DFT results

* Cd4Ti8N7 in R-3m: r²SCAN incompressibility 153 GPa
* Ni2IrPt2 in P63/mmc: r²SCAN incompressibility 245 GPa
* Zr$_{25}$Te$_{48}$ in #10: r²SCAN incompressibility 24 GPa
* Ta$_{11}$Se$_2$S$_3$ in #11: r²SCAN+rVV10 incompressibility 125 GPa
* CaYNi2Ga2 in P4mm: GGA-PBEsol incompressibility 68 GPa
* Pt$_2$Y$_2$O$_7$ in #227: r²SCAN incompressibility 212 GPa
* Ru$_2$CaGe$_2$ in #70: r²SCAN incompressibility 106 GPa
* KMnW2O8 in P-1: r²SCAN+U incompressibility 37 GPa
* RbSc2Hf5N8 in R-3m: DFT-LDA incompressibility 209 GPa
* spinel In$_5$CuS$_8$: r²SCAN+rVV10 incompressibility 80 GPa
* TiSi$_2$ in #141: r²SCAN incompressibility 135 GPa [lab value: TiSi2 (Fddd): bulk modulus 148.9 GPa (single crystal, Hill average of Nakamura's measured elastic constants)]
* Ba7Zn2In4Sn6Br2 in R-3m: r²SCAN+rVV10 incompressibility 33 GPa
* HgBi$_2$O$_4$ in #14: r²SCAN+rVV10 incompressibility 42 GPa
* Mn3ZnB4 in Pmmm: r²SCAN incompressibility 157 GPa
* Zr$_3$Se in #86: r²SCAN incompressibility 121 GPa
* MoTa$_2$Te$_2$S$_4$ in #166: r²SCAN+rVV10 incompressibility 49 GPa
* SnNiNd$_2$ in #63: GGA-PBEsol incompressibility 65 GPa
* WNb$_7$Al$_7$MnO$_{32}$ in #6: r²SCAN incompressibility 183 GPa
* WKO$_3$ in #194: r²SCAN incompressibility 160 GPa
* Na2IrO3 in C2/m: r²SCAN incompressibility 108 GPa [lab value: bulk modulus 89.9 GPa (single crystal, high-pressure single-crystal X-ray diffraction)]
* TiTaC2 in P4/mmm: r²SCAN incompressibility 305 GPa
* MoNb$_3$Na$_3$O$_{12}$ in #148: r²SCAN incompressibility 64 GPa
* double perovskite AgTlCs$_2$Cl$_6$: r²SCAN+rVV10 incompressibility 34 GPa
* ZnNa$_2$H$_2$Te in #59: r²SCAN+rVV10 incompressibility 25 GPa